Simulation summary

When K2TaSbO6 [Fm-3m] is calculated with PBE, the volume is 13.2 Å³/atom.
We ran PBE+D4 on MgSiN2 [R3m] and found that its volume is 11.0 Å³/atom.
When NaHF2 [R-3m] is calculated with PBEsol+D3(BJ), the volume is 11.6 Å³/atom. In the lab, NaHF2 (R-3m) shows a volume of 11.98 Å³/atom (diffraction).
When Li2HN [R3m] is calculated with PET-MAD-S 1.6 (machine-learned potential), the volume is 8.3 Å³/atom.
When B5N2P3 [Imm2] (+3% (010) biaxial strain) is calculated with PET-OMAD-S (machine-learned potential), the volume is 9.6 Å³/atom.
When LiAuTaCl6 [R3] is calculated with rev-vdW-DF2, the volume is 23.0 Å³/atom.
When Rb4MnGe2O7 [P-1] is calculated with PBE+U, the volume is 21.1 Å³/atom.
When high-temperature hexagonal CsCuCl3 (at a pressure of 2 GPa) is calculated with CHGNet 0.3.0 (machine-learned potential), the volume is 25.0 Å³/atom. Experimentally, CsCuCl3 (P6122) at ambient pressure has a volume of 26.94 Å³/atom (diffraction).
We ran WC on Na2TaNbO6 [R-3] and found that its volume is 11.9 Å³/atom.
When Ni2CuZn3 [P4/mmm] is calculated with RPBE, the volume is 12.8 Å³/atom.
When Mo4GaSe8 [F-43m] (+1% biaxial strain in the (111) plane) is calculated with PET-OMat-S (machine-learned potential), the volume is 21.2 Å³/atom. In the lab, unstrained Mo4GaSe8 (F-43m) shows a volume of 20.20 Å³/atom (65 K, diffraction).
When theta-Al2O3 (+0.5% (001) biaxial strain) is calculated with PET-OMAD-S (machine-learned potential), the volume is 9.5 Å³/atom. Experimentally, unstrained Al2O3 (C2/m) has a volume of 9.37 Å³/atom (diffraction).
We ran r2SCAN on marcasite FeS2 [Pnnm] and found that its volume is 13.5 Å³/atom. In experiments on FeS2 (Pnnm), the volume is 13.61 Å³/atom (diffraction).
When Sn3SeTe2 [P-3m1] is calculated with PBEsol, the volume is 29.4 Å³/atom.
We ran PBEsol on RhCo3 [P-6m2] (at 20 GPa) and found that its volume is 10.6 Å³/atom.
We ran r2SCAN on CSi7 [R3m] and found that its volume is 17.7 Å³/atom.
When Cd4Se3S [P-43m] is calculated with PBEsol, the volume is 27.3 Å³/atom.
When LaPb2 [P6/mmm] is calculated with PBEsol, the volume is 30.6 Å³/atom.
We ran vdW-DF on Pb2Zn2Se3Te [Pm] and found that its volume is 32.2 Å³/atom.
We ran PBEsol on Th2Au [I4/mcm] and found that its volume is 26.8 Å³/atom. In experiments on Th2Au (I4/mcm), the volume is 27.79 Å³/atom (diffraction).
When KCd4P3 [R-3m] is calculated with r2SCAN, the volume is 24.5 Å³/atom. In experiments on it, the volume is 24.20 Å³/atom (200 K, diffraction).
When Ge3S2Se [P2/m] is calculated with PBEsol, the volume is 19.8 Å³/atom.
We ran r2SCAN+D3(BJ) on Ga7AlP8 [P-4m2] (-1.2% (001) biaxial strain) and found that its volume is 19.8 Å³/atom.
When MgRuO3 [R-3] is calculated with MACE-MPA-0 (machine-learned potential), the volume is 10.8 Å³/atom.
When Cs2Sn2Cl3I3 [P-4m2] is calculated with PBE, the volume is 43.9 Å³/atom.
We ran PBE on L10 PdZn [P4/mmm] (+0.8% uniaxial strain along [001]) and found that its volume is 14.4 Å³/atom. In the lab, unstrained PdZn (P4/mmm) shows a volume of 14.06 Å³/atom (diffraction).
We ran PBE on Au4HfS4 [I-42m] and found that its volume is 23.3 Å³/atom.
When Pb3SnO [Pm-3m] is calculated with optB88-vdW, the volume is 27.0 Å³/atom.
We ran CHGNet 0.3.0 (machine-learned potential) on tetragonal ZrO2 and found that its volume is 11.7 Å³/atom. When it is measured, the volume is 11.13 Å³/atom (diffraction).
We ran PET-OMAD-S (machine-learned potential) on GeO2 [C2221] and found that its volume is 16.3 Å³/atom. In the lab, GeO2 (P42/mnm) shows a volume of 9.23 Å³/atom (diffraction).
When Co3Ni4Cu3 [P3m1] (+1% (0001) biaxial strain) is calculated with PBEsol, the volume is 10.8 Å³/atom.
When In3GaN4 [P3m1] (-0.5% (0001) biaxial strain) is calculated with GFN1-xTB (tight binding), the volume is 16.0 Å³/atom.